Calculated properties

DFT-PBEsol predicts that the barium calcium titanium oxide BaCaTi2O6 (Fm-3m, #225) (ε_biax = +1.5% in the (111) plane, all other strains zero) (remark: doubtful: the result may have an error that comes from the set-up or the analysis) has an electron effective mass of 0.57 m_e. rigid-ion Morse (force field) gives ordered Zr0.5Ti0.5O2 (P-4m2, #115) (under 12 GPa) (remark: without LO-TO splitting) a highest zone-center phonon of 931 cm-1. Measurements on Zr0.5Ti0.5O2 (alloy, Pbcn) at ambient pressure find a highest zone-centre phonon of 799 cm⁻¹ (Raman spectroscopy). r2SCAN+rVV10 gives Pb3C2Ge (P3m1, #156) (uniaxial strain ∥ [0001]: +4.5%) a computed band gap of 0.00 eV. DFT (r2SCAN) gives the cobalt nickel silicide Co3NiSi8 (Pmmm, #47) (remark: doubtful: the average over energy may be far from the value at the Fermi level itself, and can even change the other way) a density of states within about 0.4 eV of the Fermi level of 0.247 states/eV per atom. DFT-PBEsol gives cubic BaTiO3 (Pm-3m) (at 4 GPa, started as Pm-3m) a volume of 12.3 Å³/atom. Experiment gives BaTiO3 (Pm-3m) at ambient pressure a volume of 12.86 Å³/atom (diffraction). DFT-PBEsol predicts that RbKO (P4/nmm) (remark: doubtful: the cell is unstable against strain in DFT) has an elastic constant C11 of 33.56 GPa, an elastic constant C12 of 7.57 GPa, an elastic constant C13 of 16.67 GPa, an elastic constant C33 of 51.72 GPa and an elastic constant C44 of -35.93 GPa. DFT-PBE predicts that the Ir-Ag-Cd-Sn compound IrAgCdSn (P21, #4) (ε_biax = -1.6% in the (100) plane) has a density of states within about 0.2 eV of the Fermi level of 0.263 states/eV per atom, an energy relative to the unstrained cell of 5.009 meV/atom and a mean in-plane stress, positive in tension of -2.559 GPa. DFT-PBE gives HfZrGe2O8 (Pmm2, #25) an electron effective mass of 0.44 m_e. DFT-PBE gives LiFeHf2O6 (R3) a formation energy of -2.59 eV/atom. DFT (r2SCAN) gives Ge2SiC3 (Cm, #8) a density of states within about 0.2 eV of the Fermi level of 0.196 states/eV per atom. DFT-PBE gives the hafnium vanadium nitride HfVN2 (P-6m2, #187) a volume of 10.2 Å³/atom. MACE-MPA-0 (machine-learned potential) gives the lanthanum titanium aluminum oxide La3Ti2AlO9 (P4/mmm, #123) (remark: without LO-TO splitting) a highest zone-center phonon of 660 cm-1.